Simulation summary

compound & space group & case & theory & theoretical bandgap [eV] & expt. \\
\hline
SrWS4 & No. 88 & lattice fixed to that of CaWS4 & r²SCAN & 1.3 & - \\
RbAlTe2 & No. 140 & - & B3PW91 & 3.0 & - \\
yavapaiite-type BaZrP2O8 & - & - & r²SCAN0 & 7.3 & - \\
Mg2YSi2 & No. 123 & (001) in-plane biaxial strain of +0.8% & HSEsol & 0.0 & - \\
Al2B6N5P3 & No. 156 & (0001) in-plane biaxial strain of -3% & DFT-LDA & 0.0 & - \\
TaSn3S5Se3 & Pm & on the lattice of VSn3S5Se3 & HSE & 0.0 & - \\
hexagonal Al4SiC4 & - & - & LC-ωPBE & 6.8 & band gap 2.5 eV (hexagonal wurtzite-type Al4SiC4, phase modulated spectroscopic ellipsometry) \\
TaAu4 & I4/m & - & HSE & 0.0 & - \\
NaLaTiO4 & No. 129 & - & evGW0@r²SCAN & 5.2 & - \\
AuCuZnAl & F-43m & - & DFT-LDA & 0.0 & - \\
double perovskite Sr2AlTaO6 & Fm-3m & - & DD-r²SCANH & 6.1 & - \\
ordered In0.75Al0.25N & No. 215 & (001) in-plane biaxial strain of +2% & HSE & 1.4 & - \\